With PBEsol, we obtain for a neutral Ti vacancy (next to 2 C and 4 N) in Ti2CN (P4/mmm, #123) (32-atom cell) an electronic DOS in a window of about ±0.4 eV centered on the Fermi energy of 0.247 states/eV per atom.
Calculations on Hf3Ti2SiC6 (P31m, #157) with PET-OMAD-S (machine-learned potential) yield a cell volume per atom of 13.1 Å^3/atom.
Calculations on the (11-20) surface of B2NP (P3m1) (5.8 Å film) with PBE yield a surface energy of -0.52 J m⁻².
With HSE06@PBE, we obtain for the (11-20) surface of MgZn3O4 (P3m1) (4.9 Å film) a theoretical VBM–CBM gap of 3.57 eV. As measured, Mg0.25Zn0.75O (alloy, wurtzite, P63mc) has a band gap of 3.8 eV (film, 300 K, optical absorption).
With PBE, we obtain for Sc replacing Zr in zirconium nitride ZrN (I4/mmm, #139) (under +3% of biaxial strain in the (001) plane, 1 in 16) a unit-cell parameter a of 3.348 angstrom, a lattice constant c of 4.537 angstrom, a ⟨dNN⟩ (dopant site, 6-fold coordination) of 2.320 angstrom and a ΔV/V (per-atom volumes) of -0.090 %.
Calculations on O replacing S in iron indium sulfide FeIn2S4 (I4_1/amd, #141) (1 in 16) with r²SCAN (remark: doubtful: it includes the strain energy of another functional's geometry) yield a ΔE_sub of -1.03 eV.
Calculations on Bi replacing Zr (site 2 of 2) in hafnium zirconium oxide HfZr3O8 (Pmm2, #25) (1 in 6) with PBEsol yield a unit-cell parameter a of 3.614 angstrom, a length of lattice vector b of 7.213 angstrom, a lattice constant c of 5.228 angstrom, a ⟨dNN⟩ (dopant site, 4-fold coordination) of 2.195 angstrom and a ΔV/V (per-atom volumes) of 3.063 %.
With HSE03, we obtain for LiScS2 (P-6m2) a theoretical minimum direct band gap of 1.790 eV.